Simulation summary

ordered Sn0.5Si0.5O2 [Cmmm]
functional: B3LYP
theoretical VBM–CBM gap: 4.60 eV

AlGa2N3 [P3m1], -1.6% (10-10) biaxial strain
functional: HSE06@PBE
theoretical VBM–CBM gap: 3.81 eV
experiment: AlGa2N3 (alloy, P63mc): band gap 4.09 eV (film, photoluminescence peak)

AlSb [F-43m], +3% biaxial strain in the (001) plane, other dimensions held
functional: HSE06@PBE
theoretical VBM–CBM gap: 1.53 eV
experiment: unstrained AlSb (zincblende, F-43m): band gap 1.6 eV (0 K)

C5GeSn6 [P3m1], at a pressure of 8 GPa
functional: DFT-LDA
theoretical VBM–CBM gap: 0.00 eV

alpha-Al2O3
functional: GW (G₀W₀@PBEsol)
theoretical VBM–CBM gap: 8.84 eV
experiment: band gap 8.8 eV (α (sapphire))

Ga2Se2Te [R3m], cell parameters taken from Sb2Se2Te
functional: optB88-vdW
theoretical VBM–CBM gap: 0.00 eV

Nb2Pd3S8 [Pbam], cell parameters taken from Pd3Nb2Se8
functional: r²SCANh
remark: doubtful: a control may not isolate what it is meant to, or may not be quite as described
theoretical VBM–CBM gap: 1.40 eV

ordered PbTe0.5S0.5 [Ima2]
functional: TPSS
theoretical VBM–CBM gap: 0.00 eV

Ga4S2SeTe [P3m1], -0.8% (0001) biaxial strain
functional: PBE+D3(BJ)
theoretical VBM–CBM gap: 0.40 eV

α-Ge3N4, uniaxially strained by +1% along [0001]
functional: HSE06@PBE
theoretical VBM–CBM gap: 3.38 eV

CrGe2MoSe6, 2D slab
functional: DFT (PBEsol)
remark: not the ground state
theoretical VBM–CBM gap: 0.00 eV

CdHgS4Zn2 [Cm], -3% (100) biaxial strain
functional: WC
theoretical VBM–CBM gap: 0.67 eV

AlBrNNa [R3m]
functional: HSE06 hybrid DFT
theoretical VBM–CBM gap: 0.34 eV

Ge7Ir3 [Im-3m], uniaxially strained by +0.5% along [001]
functional: DFT (PBEsol)
theoretical VBM–CBM gap: 0.00 eV
experiment: unstrained Ge7Ir3 (Im-3m): band gap 0 eV (a metal, no gap)

F6NaTlZn2 [Pmm2], at a pressure of 2.5 GPa
functional: DFT (PBEsol)
theoretical VBM–CBM gap: 3.78 eV

As3Cl3Cs4 [Cm], +1% (001) biaxial strain
functional: HSE06@PBE
theoretical VBM–CBM gap: 1.03 eV

ZrSSe [P3m1]
functional: HSE06 hybrid DFT
theoretical VBM–CBM gap: 1.09 eV
experiment: ZrSSe (P-3m1): band gap 1.46 eV (single crystal, n-type, approximate)

RuFe3Si4 [R3], -0.5% biaxial strain in the (0001) plane
functional: DFT (PBE)
remark: doubtful: the gap is so narrow that the bands may be crossed or inverted
theoretical VBM–CBM gap: 0.12 eV

AlN [F-43m], -1.6% biaxial strain in the (001) plane
functional: DFT (PBEsol)
theoretical VBM–CBM gap: 3.09 eV
experiment: unstrained AlN (zincblende, F-43m): band gap 5.4 eV (indirect)

ordered Mg0.5Zn0.5O [P3m1]
functional: RPBE
theoretical VBM–CBM gap: 1.90 eV
experiment: Mg0.5Zn0.5O (alloy): band gap 4.5 eV (film, metastable solid solution)

MoSe2, 2D slab
functional: SCAN
theoretical VBM–CBM gap: 1.55 eV

Ru2TaW [Pmmm], at a pressure of 5 GPa
functional: DFT (PBEsol)
theoretical VBM–CBM gap: 0.00 eV

ordered InTe0.5Se0.5 [R3m]
functional: LDA (VWN)
remark: doubtful: the gap is so narrow that the bands may be crossed or inverted
theoretical VBM–CBM gap: 0.12 eV

Hf2Se8TaZr [P2/m], uniaxially strained by -1% along [010]
functional: PBE+D3(BJ)
theoretical VBM–CBM gap: 0.00 eV